We ran rMS-RPBEl on Ag2NiCu (P4/mmm) and found that its atomic volume is 14.1 Å3/atom.
We ran DFT-PBEsol on barium metatantalate (BaTa2O6) (P4/mmm) and found that its atomic volume is 14.1 Å3/atom.
We ran DFT (r2SCAN) on Ni4Mg3In5 (P-43m) and found that its enthalpy of formation is -0.12 eV atom⁻¹.
We ran DFT (r2SCAN) on BeInAlSe4 (I-4) and found that its enthalpy of formation is -0.88 eV atom⁻¹.
When Tl3TeBr (C2/m) is calculated with hybrid DFT (HSE06), the smallest first-neighbour distance of thallium is 3.183 Å and the longest Tl–neighbour distance in the first coordination sphere is 4.096 Å.
We ran MACE-MPA-0 (machine-learned potential) on NbWAl (Fmm2) (remark: without LO-TO splitting) and found that its highest optical phonon frequency at Γ is 289 cm^-1.
When CsNaTe (P4/nmm) is calculated with PET-MAD-S 1.6 (machine-learned potential), the atomic volume is 40.1 Å3/atom.
When TiAuAl (P6_3/mmc) is calculated with TPSS, the DOS near EF (about ±0.2 eV) is 0.916 states/eV per atom.
When Pt3Te4Se2 (R3) is calculated with r²SCAN+rVV10+SOC, the atomic volume is 23.7 Å3/atom.
We ran MS0 on LuPtP (P-6m2) and found that its DOS near EF (about ±0.2 eV) is 0.333 states/eV per atom and its Fermi-surface average of vF is 6.401 10⁵ m/s.
We ran DFT-PBEsol on CaInVF6 (P312) (uniaxially strained by -2.25% along [0001]) (remark: doubtful: the cell isn't fully relaxed) and found that its atomic volume is 17.2 Å3/atom.
We ran r²SCAN+D4 on SrCu2O2 (I4_1/amd) (uniaxially strained by +2% along [001]) and found that its ε(0) is 12.6.
We ran PET-OMAD-S (machine-learned potential) on Ti4ZnInC2 (P-6m2) and found that its Voigt–Reuss–Hill shear modulus is 76.94 GPa, its VRH-averaged elastic modulus E is 191.8 GPa, its elastic stiffness coefficient c11 is 258.1 GPa, its elastic stiffness coefficient c12 is 79.73 GPa, its elastic stiffness coefficient c13 is 63.55 GPa and its elastic stiffness coefficient c33 is 212.0 GPa.
We ran AM05 on ZrNbC2 (R-3m) and found that its DOS near EF (about ±0.2 eV) is 0.312 states/eV per atom and its Fermi-surface average of vF is 6.405 10⁵ m/s.
We ran r²SCAN+D3(BJ) on germanium(II) telluride (GeTe) (Cmc2_1) (same cell size and shape as SiTe) and found that its wavenumber of the lowest-lying optical phonon at the Brillouin zone centre (negative if imaginary) is 16.55 cm^-1.
When L10 iron platinum (P4/mmm) is calculated with r²SCAN+rVV10, the atomic volume is 13.7 Å3/atom. Experimentally, it has a volume of 13.80 Å³/atom (diffraction).
When MgPb3Sn2Se6 (P3m1) (+5.4% shear strain between [11-20] and [1-100]) is calculated with DFT (r2SCAN) (remark: without LO-TO splitting), the highest optical phonon frequency at Γ is 251 cm^-1.
When tetragonal lead(II) titanate (uniaxially strained by +0.75% along [110]) is calculated with HSE06+BSE, the 589 nm refractive index with excitonic contributions included is 2.671. Experiment gives unstrained PbTiO3 (P4mm) a refractive index of 2.668 (ceramic, at 633 nm, 300 K, ellipsometry).
When TaMo5 (Cmmm) (ε_biax = -1% in the (001) plane) is calculated with DFT-PBEsol, the atomic volume is 15.5 Å3/atom.
We ran hybrid DFT (HSE06) on Fe3Ge (Fm-3m) and found that its atomic volume is 12.7 Å3/atom. As measured, Fe3Ge (P63/mmc) has a volume of 12.21 Å³/atom (diffraction).
We ran DFT-PBEsol on CsGaSe2 (C2/c) and found that its ε(0) is 9.3.
We ran DFT-PBEsol on ordered Ga0.25In0.75As0.5P0.25Sb0.25 (Pm) and found that its enthalpy of formation is -0.13 eV atom⁻¹.
When bronze-phase titanium(IV) oxide (shear strain of +0.75% between the [001] and [010] directions) is calculated with DFT (LDA), the energy relative to the unstrained structure is 0.119 meV per atom and the τ is 0.441 GPa.
We ran PET-OMat-S (machine-learned potential) on W3Rh5 (Amm2) (under 6 GPa pressure) (remark: without LO-TO splitting) and found that its highest optical phonon frequency at Γ is 257 cm^-1.
When La3CuSnSe7 (P63) (-4.5% uniaxial strain along [11-20], other dimensions held) is calculated with hybrid DFT (HSE06), the calculated energy gap is 2.13 eV.
When AgMnInTe3 (P1) (ε_biax = -1.5% in the (100) plane) is calculated with PBEsol+DMFT, the largest screened d-shell local moment in the paramagnetic phase is 4.791 μ_B and the largest instantaneous d-shell magnetic moment is 4.814 μ_B.
When orthorhombic Ag3Sn (under biaxial strain of +2% in the (001) plane, other dimensions fixed) is calculated with DFT (r2SCAN) (remark: without LO-TO splitting), the highest optical phonon frequency at Γ is 134 cm^-1.
We ran r²SCAN+rVV10 on manganese metagermanate (MnGeO3) (Pmma) (remark: not the ground state) and found that its enthalpy of formation is -1.86 eV atom⁻¹.
When WIrGe (F-43m) is calculated with PET-MAD-S 1.6 (machine-learned potential), the enthalpy of formation is -0.05 eV atom⁻¹.
We ran PET-MAD-S 1.6 (machine-learned potential) on CsAgHfF6 (P312) (remark: without LO-TO splitting) and found that its highest optical phonon frequency at Γ is 573 cm^-1.
When Cd2HgS2Se (P1) is calculated with hybrid DFT (HSE06), the enthalpy of formation is -0.50 eV atom⁻¹.
We ran DFT (r2SCAN) on TiRh2Ge2 (I4/mmm) (under biaxial strain of +3% in the (001) plane, other dimensions fixed) and found that its average nearest-neighbor distance is 2.562 Å, its smallest first-neighbour distance of titanium is 3.117 Å and its longest Ti–neighbour distance in the first coordination sphere is 3.260 Å.